First-principles data

Ga$_3$Se$_2$S, 2D sheet, ε$_{biax}$ = -1.5% in plane
functional: HSE06@PBE
calculated smallest direct gap: 3.199 eV

Ba$_2$SI$_2$ (Ibam, orthorhombic)
functional: PBE+D3
calculated smallest direct gap: 2.764 eV

Ge$_5$SiN$_8$ (R-3m, rhombohedral)
functional: PBE+D3(BJ)
calculated smallest direct gap: 2.239 eV

SiO$_2$ (P3$_1$21, trigonal)
functional: HSE06+D4
calculated smallest direct gap: 8.126 eV
measured: SiO2 (P42/mnm): optical gap = 8.75 eV (single crystal, 290 K, optical absorption threshold)

2H-WSe$_2$
functional: r²SCANh
calculated smallest direct gap: 2.026 eV
measured: smallest direct gap = 1.78 eV (2H, single crystal, 117 K, A exciton series limit, n = 2 to 5, thickness above 200 nm, exciton absorption series)

In4Ga2P3As3 (Cm), +1.8% shear strain between [001] and [010]
functional: AM05
calculated smallest direct gap: 0.260 eV

MgZnO$_2$ (P4/mmm, tetragonal), uniaxial strain ∥ [100]: -1.5%
functional: GW (G0W0 from PBE)
calculated smallest direct gap: 4.614 eV
measured: MgZnO2 (alloy, P63mc): band gap = 4.5 eV (film)

Mg$_6$SiSnGe (Imm2, orthorhombic)
functional: HSEsol
remark: doubtful: the step to a band edge, which was taken from another method's bands, may not hold here
calculated smallest direct gap: 0.598 eV

Sc5AlN6 (C2/m), +2% biaxial strain in the (001) plane, other dimensions held
functional: GGA-PBE
calculated smallest direct gap: 0.427 eV

HfZr$_3$S$_8$ (I-42m, tetragonal)
functional: revPBE
calculated smallest direct gap: 1.106 eV

SnSiGe2 (P-4m2)
functional: HSE06
calculated smallest direct gap: 0.423 eV

zinc-blende BP (F-43m, cubic), under biaxial strain of -3% in the (001) plane
functional: GGA-PBEsol
calculated smallest direct gap: 3.225 eV
measured: BP (F-43m): smallest direct gap = 4.25 eV (film, photo- and electroreflectance)

Cs$_2$PbCdCl$_6$ (P4/mmm, tetragonal)
functional: GGA-PBEsol
calculated smallest direct gap: 2.317 eV

GaSc$_3$O$_6$ (R3, rhombohedral), under biaxial strain of +1% in the (0001) plane
functional: HSE06
calculated smallest direct gap: 6.147 eV

Al$_2$B$_4$N$_5$P (P3m1, trigonal)
functional: PBEsol+D3
calculated smallest direct gap: 0.632 eV

LaYO$_3$ (P3m1, trigonal), (0001) plane strained biaxially by -3.6%, remaining dimensions unchanged
functional: r²SCAN
calculated smallest direct gap: 4.968 eV

W$_2$TeO$_9$ (Cmmm, orthorhombic), +1.5% shear, axes [001] and [010]
functional: PBE0@PBE
calculated smallest direct gap: 3.676 eV

w-BN, uniaxial strain ∥ [11-20]: -2%
functional: GW (G0W0 from PBE)
calculated smallest direct gap: 10.24 eV
measured: BN (hexagonal (layered), P63/mmc): smallest direct gap = 6.42 eV (film, 300 K, photocurrent excitation spectroscopy)

NaLiNb$_2$O$_6$ (R3, rhombohedral)
functional: GW (G0W0 from PBEsol)
calculated smallest direct gap: 5.949 eV

In$_2$AlP$_2$Sb (P3m1, trigonal), cell parameters taken from In$_2$AlAs$_2$Sb
functional: LAK
remark: doubtful: the gap is so narrow that the bands may be crossed or inverted
calculated smallest direct gap: 0.056 eV

Al$_2$SeS (R3m, rhombohedral)
functional: LDA
calculated smallest direct gap: 2.311 eV

Li$_{16}$Sb$_2$N$_8$O (R-3, rhombohedral)
functional: PBE0@PBE
calculated smallest direct gap: 4.248 eV

wurtzite CuCl, uniaxial strain ∥ [1-100]: +1.6%
functional: GGA-PBE
calculated smallest direct gap: 0.552 eV
measured: unstrained CuCl (F-43m): band gap = 3.4 eV (0 K)

Sc$_6$InN$_7$ (R-3m, rhombohedral), under 2 GPa
functional: RPBE
calculated smallest direct gap: 1.207 eV

In$_2$SeS, 2D sheet, ε$_{biax}$ = +2.4% in plane
functional: MS2
calculated smallest direct gap: 1.805 eV

willemite-II Si$_3$N$_4$, under biaxial strain of -2% in the (001) plane
functional: PBE0@PBE
calculated smallest direct gap: 6.439 eV
measured: unstrained Si3N4 (cubic spinel, Fd-3m): band gap = 4.8 eV (powder, soft X-ray absorption and emission spectroscopy)

PbF2 (Fm-3m), +3% shear strain between [110] and [001]
functional: HSE06@PBE
calculated smallest direct gap: 5.890 eV
measured: unstrained PbF2 (CaF2 type, Fm-3m): band gap = 5.0 eV (approximate)

rutile MgF2 (P42/mnm)
functional: r²SCAN
calculated smallest direct gap: 7.804 eV
measured: band gap = 12.0 eV

Sn$_3$ZnO$_4$ (Pmm2, orthorhombic), under biaxial strain of +2% in the (001) plane
functional: PBE0@PBE
calculated smallest direct gap: 3.142 eV

Sn$_4$S$_7$Se (R3m, rhombohedral), under biaxial strain of -0.8% in the (10-10) plane
functional: HSE06@PBE
calculated smallest direct gap: 1.586 eV

BeZnSTe (Cm), +0.8% biaxial strain in the (001) plane
functional: HSE06@PBE
calculated smallest direct gap: 2.689 eV

SnGeSeTe (Pm), at 1.5 GPa
functional: HSE06@PBE
calculated smallest direct gap: 0.859 eV